Simulation summary

Q: What does LDA give for B2NP (P3m1) ((11-20)-plane biaxial strain: -1%) (remark: without LO-TO splitting)?
A: The maximum zone-center phonon frequency (no LO-TO splitting) is 1007 cm^-1.

Q: What does PBEsol give for Cd3SeTe2 (C2)?
A: The distance from tellurium to the closest atom in its first coordination shell is 2.811 Å and the maximum distance from Te to its first-shell neighbors is 2.833 Å.

Task: estimate the PET-OMAD-S (machine-learned potential) result for Ba2Hf2SiCl5 (Immm) (remark: without LO-TO splitting).
Answer: maximum zone-center phonon frequency (no LO-TO splitting) 433 cm^-1

Q: What does PBE give for Mg2AsBr (R3m)?
A: The lowest zone-centre optic mode frequency (negative when imaginary) is 47.66 cm^-1.

Task: estimate the PBEsol result for Nb3MoCo8 (P-4m2) (pressure: 3 GPa).
Answer: net magnetic moment μ 0.00 Bohr magnetons per atom

Q: What does r²SCAN give for fluorite-type CoSi2 (Fm-3m)?
A: The lowest zone-centre optic mode frequency (negative when imaginary) is 340.1 cm^-1.

Q: What does PBE give for WAl (P-6m2) (keeping the TiAl lattice)?
A: The electronic density of states near the Fermi level (within about 0.2 eV) is 0.647 states/eV per atom and the mean Fermi velocity ⟨v_F⟩ is 5.973 10⁵ m/s.

Task: estimate the PBEsol result for NaMgAs (P4/nmm) (pressure: 2 GPa) (remark: without LO-TO splitting).
Answer: maximum zone-center phonon frequency (no LO-TO splitting) 324 cm^-1

Q: What does LDA give for V2GaO4 (Fd-3m) (+2% biaxial strain in the (110) plane)?
A: The mean atomic volume is 9.8 Å^3/atom.

Task: estimate the r²SCAN result for WMo2N3 (C2/m) (C2/m order with 33% unlike pairs).
Answer: electronic density of states near the Fermi level (within about 0.4 eV) 0.443 states/eV per atom and energy per atom referenced to the C2/m-ordered phase with 50% unlike pairs 0.448 meV atom⁻¹

Task: estimate the PET-MAD-S 1.6 (machine-learned potential) result for CrB-type NiB (uniaxial [001] strain of -0.75%).
Answer: lowest zone-centre optic mode frequency (negative when imaginary) 189.7 cm^-1

Task: estimate the PBEsol result for NiSi2 (I4/mcm) ((001)-plane biaxial strain: +1.6%).
Answer: mean atomic volume 12.5 Å^3/atom
In the lab, unstrained NiSi2 (Fm-3m) shows a volume of 13.17 Å³/atom (diffraction).

Q: What does PBEsol give for LiSnO3 (P4mm)?
A: The electronic density of states near the Fermi level (within about 0.2 eV) is 0.690 states/eV per atom.

Task: estimate the PET-MAD-S 1.6 (machine-learned potential) result for L21 LaAg2In ((110)-plane biaxial strain: -1.5%).
Answer: mean atomic volume 23.2 Å^3/atom
Experiment gives unstrained LaAg2In (Fm-3m) a volume of 22.90 Å³/atom (diffraction).

Task: estimate the PBEsol result for MgIn3 (Pm-3m).
Answer: mean atomic volume 24.0 Å^3/atom

Task: estimate the PET-MAD-S 1.6 (machine-learned potential) result for In2GaAlN4 (Cm).
Answer: formation energy per atom -0.54 eV per atom